DFT results

DFT-PBE gives PrYAl4 in F-43m (+2% biaxial strain in the (001) plane) (remark: doubtful: the cells may be in different spin or electronic states, so their differences needn't come from the stated change) a magnetization M of 0.43 Bohr magnetons per atom.
DFT-r2SCAN gives CdSnO2 in P4/nmm (at 3 GPa) a density of states N(E) averaged over approximately E_F ± 0.2 eV of 0.169 states/eV per atom.
DFT-PBE predicts that rock-salt NaBr in Fm-3m has a ⟨ε_∞⟩ of 2.831, an orientationally averaged refractive index in the long-wavelength limit of 1.683 and a linear birefringence (e-ray index minus o-ray index) of 0.000. When NaBr (Fm-3m) is measured, the electronic permittivity is 2.62 (square of refractive index, labelled sodium D line) and the refractive index is 1.609 (at 5000 nm).
DFT-HSE06 predicts that trigonal HgMg2STe2 in #156 has a theoretical min. direct gap of 0.983 eV.
PET-OMat-S (machine-learned potential) predicts that cubic PtSiTi in #216 has a G_Hill of 70.97 GPa, a VRH Young's modulus of 185.9 GPa, an elastic stiffness coefficient c11 of 230.7 GPa, an elastic stiffness coefficient c12 of 129.2 GPa, an elastic stiffness coefficient c44 of 88.83 GPa and a Hill-averaged Poisson ratio of 0.310.
DFT-r2SCAN gives Hf2TiGeO8 in Cm (+1% biaxial strain in the (001) plane) a cell length a of 12.66 Å, a unit-cell parameter b of 3.886 Å, a cell parameter along the c axis of 6.684 Å, a density of 6.397 g/cc, an average nearest-neighbor distance of 1.903 Å and a shortest center-to-vertex distance in the O coordination polyhedron of 1.743 Å.
DFT-PBE predicts that cubic strontium hafnate in #221 has a bulk elastic modulus of 163 GPa.
PET-MAD-S 1.6 (machine-learned potential) predicts that delafossite AgInO2 in R-3m (-0.5% biaxial strain in the (0001) plane) has a ΔE vs. the undeformed cell of 0.451 meV/atom and a mean biaxial stress (tension positive) of -0.999 GPa.
rev-vdW-DF2 predicts that rhombohedral C3Sn2 in #160 has a formation energy from the elements of 1.27 eV/atom.
SevenNet-0 (machine-learned potential) gives tetragonal barium ferromolybdate in #123 (P4/mmm-ordered, unlike-pair fraction 67%) a V/N of 13.8 Å^3/atom. Experimentally, Ba2FeMoO6 (Fm-3m) has a volume of 13.13 Å³/atom (diffraction).
GLLB-SC gives monoclinic ordered Sn0.5Si0.5O2 in #4 (P = 7.5 GPa) a theoretical energy gap of 4.81 eV.
DFT (LDA) predicts that vacancy-ordered double perovskite cesium hexachlorotellurate has a theoretical min. direct gap of 2.709 eV.
DFT (LDA) gives tetragonal CuF6MnV in #102 a density of states N(E) averaged over approximately E_F ± 0.4 eV of 0.542 states/eV per atom, a spin polarization around the Fermi energy of 88.78 % and a largest single-site spin moment (m_max) of 4.390 μ_B.
DFT-PBE gives cubic nickel(II) oxide (-2% (110) biaxial strain) a V/N of 9.2 Å^3/atom. As measured, unstrained NiO (Fm-3m) has a volume of 9.12 Å³/atom (diffraction).
r²SCAN+rVV10 gives trigonal Al2As6Ga3In in #156 an electron effective mass m* of 0.09 m0.
DFT-r2SCAN gives hexagonal AlSnSr in #187 (lattice parameters set to SrAlGe values) (remark: without LO-TO splitting) a highest optical phonon frequency at Γ of 424 cm⁻¹.
PET-OMat-S (machine-learned potential) predicts that PtTe in P63mc has a formation energy from the elements of -0.11 eV/atom.
RPBE gives SnMoS4 in Imma (remark: doubtful: it includes the strain energy of another functional's geometry) a formation energy from the elements of -0.33 eV/atom.
DFT-PBEsol predicts that cubic Hg3Ta in #221 (remark: doubtful: it includes the strain energy of another functional's geometry) has a formation energy from the elements of 0.31 eV/atom.
DFT-r2SCAN predicts that defect chalcopyrite ZnGa2S4 in I-4 (+1% biaxial strain in the (001) plane) has a direction-averaged hole mass m_h (harmonic mean) of 0.496 m0, a ΔE vs. the undeformed cell of 0.772 meV/atom and a mean biaxial stress (tension positive) of 0.684 GPa.
DFT-PBEsol gives cubic titanium mononitride in #225 (lattice parameters set to HfN values) a density of states N(E) averaged over approximately E_F ± 0.2 eV of 0.540 states/eV per atom and a mean Fermi speed of 5.833 10⁵ m/s.
DFT-PBEsol gives hexagonal AlGaO6Sc2 in #187 (-1.6% uniaxial strain parallel to [0001]) an electron effective mass m* of 0.54 m0.
MS2 gives orthorhombic ordered PtGe0.5Si0.5 in #26 (lattice parameters set to Ni2GeSi values) a density of states N(E) averaged over approximately E_F ± 0.2 eV of 0.207 states/eV per atom.
PBE+D3 gives trigonal Au3CuSn4 in #164 (+1% (0001) biaxial strain) a density of states at the Fermi level of 0.349 states/eV per atom.
DFT-PBEsol predicts that tetragonal HfO6Sr2Ti in #123 has a formation energy from the elements of -3.36 eV/atom.
DFT-PBEsol predicts that Pb6Sn2Se7Te in Pm has a V/N of 28.5 Å^3/atom.
DFT-PBE predicts that orthorhombic LiRh3 in #44 has a longest Rh–X distance (X = first-shell neighbor) of 2.735 Å.
GW (G₀W₀@PBE) predicts that tetragonal AlSe2Tl in #140 (+1.5% (100) biaxial strain) has a theoretical energy gap of 1.19 eV.
DFT-r2SCAN gives monoclinic GaInN4Sb2 in #6 a mean distance between the antimony site and the 4 closest atoms of 2.218 Å.
PET-OMat-S (machine-learned potential) predicts that NbWCr2N2 in P4mm has a V/N of 11.0 Å^3/atom.
DFT-PBEsol predicts that monoclinic NiSi4Ti3 in #6 (P = 2.5 GPa) has a theoretical energy gap of 0.00 eV.
DFT (LDA) gives demicheleite-(Cl) (bismuth sulfide chloride) (-0.5% (001) biaxial strain) a V/N of 24.3 Å^3/atom. Experimentally, unstrained BiSCl (Pnma) has a volume of 25.33 Å³/atom (diffraction).